DFT results

hybrid DFT (HSE06) gives HfAg5 (P4/mmm) (-1% biaxial strain in the (001) plane) a calculated energy band gap of 0.00 eV.
HISS gives VMnAl2 (#216) a calculated energy band gap of 0.50 eV.
WC gives ordered InZr0.5Ti0.5 (#99) a calculated energy band gap of 0.00 eV.
SCAN predicts that ordered Mg0.5Zn0.5O (#156) (under biaxial strain of -1% in the (0001) plane) has a calculated energy band gap of 2.05 eV. In the lab, Mg0.5Zn0.5O (alloy) shows a band gap of 4.5 eV (film, metastable solid solution).
DFT (r2SCAN) gives TiZn2Ge (#12) a calculated energy band gap of 0.00 eV.
rSCAN gives LaMgAg (I4/mmm) a calculated energy band gap of 0.00 eV.
hybrid DFT (HSE06) predicts that AgIn3As2Te2 (#115) has a calculated energy band gap of 0.39 eV.
hybrid DFT (HSE06) predicts that Mg2TaN3 (#36) has a calculated energy band gap of 4.17 eV.
DD-r²SCANH predicts that KMg4Sb3 (R-3m) (+2% biaxial strain in the (0001) plane) has a calculated energy band gap of 1.48 eV.
rev-vdW-DF2 predicts that AgCuHgSiTe4 (#82) has a calculated energy band gap of 0.00 eV.
rVV10 gives Sc2GeSb2Te7 (#164) a calculated energy band gap of 0.33 eV.
hybrid DFT (HSE06) predicts that ZrTi2N3 (#123) has a calculated energy band gap of 0.00 eV.
HSEsol predicts that TaV2S6 (#148) has a calculated energy band gap of 0.00 eV.
hybrid DFT (HSE06) gives Zr4AgGa (#97) a calculated energy band gap of 0.00 eV.
hybrid DFT (HSE06) gives BiInS3 (#11) a calculated energy band gap of 1.95 eV. Experimentally, BiInS3 (Pnma) has a band gap of 1.3 eV (film, 500 nm, optical absorption).
hybrid DFT (HSE06) gives double perovskite barium zinc tungstate (under biaxial strain of +3.6% in the (110) plane) a calculated energy band gap of 4.40 eV.